Crystal  Space group  Method  Remark  Result  experiment
NbRh  Pmma  DFT-r2SCAN  -  computed VBM–CBM gap 0.00 eV  band gap 0 eV (B19, a metal, no gap)
CsTlTe₃  Pmmn  r²SCAN+rVV10  -  total magnetic moment per atom 0.00 μ_B/atom  -
LiICl2  R-3m  r²SCAN+rVV10 with independent particles and HSE06's gap, where absorption reaches 1 per μm  by direct transitions alone, 1.13 eV above the indirect gap  photon energy at which the absorption coefficient reaches 1 μm⁻¹ 2.85 eV  -
hureaulite (Mn₅(HPO₄)₂(PO₄)₂·4H₂O)  -  r²SCAN+U  -  D_calc 3.19 g/cm3; energy relative to competing phases -8 meV atom⁻¹  density 3.15 g/cm³ (hureaulite, single crystal, natural, some Fe for Mn)
Sr2TeCl2  P-3m1  r²SCAN+rVV10  -  total magnetic moment per atom 0.00 μ_B/atom  -
PdGa₅  I4/mcm  DFT-PBEsol  -  enthalpy of formation -0.27 eV atom⁻¹  -
BaAg₂SnS₄  I222  DFT-r2SCAN  -  enthalpy of formation -0.93 eV atom⁻¹  -
Na₂CdPb  F4̄3m  DFT-r2SCAN  -  mean atomic volume 25.0 Å^3/atom  volume 25.22 Å³/atom (diffraction)
Li₄AgB₄  P3̄m1  DFT-r2SCAN  -  mean atomic volume 11.8 Å^3/atom  -
Ni2AlSi3  Pn-3m  r²SCAN, from the optical spectrum  -  intraband plasma energy ħω_p 6.15 eV  -
CuAu₂Sn₃Sb₃  R3m  DFT-r2SCAN  -  enthalpy of formation -0.04 eV atom⁻¹  -
TlCrS₂  R3m  DFT-r2SCAN  -  mean atomic volume 20.7 Å^3/atom  volume 19.80 Å³/atom (diffraction)
NaSrYWO6  F-43m  DFT-HSE06  -  computed VBM–CBM gap 3.96 eV  -
LiBiS₂  P4/nmm  DFT-HSE06  -  computed VBM–CBM gap 1.16 eV  -
NaBaSb  P-62m  r²SCAN+rVV10 with independent particles and G0W0's gap  -  independent-particle electronic dielectric constant 7.65; polarization-dependent absorption edge shift 0.35 eV; photovoltaic efficiency limit for an absorber thickness of 500 nm 26.0 %; optical absorption coefficient α at 1064 nm 0.00 per μm  -
LiSr₂CuN₂  Pmmm  r²SCAN+rVV10  -  total magnetic moment per atom 0.00 μ_B/atom  -